DFT results

(001) B1 ZnO surface, film thickness 10.7 Å; MS2; calculated band gap: 0.83 eV; vs experiment: bulk ZnO (P63mc): band gap = 3.4 eV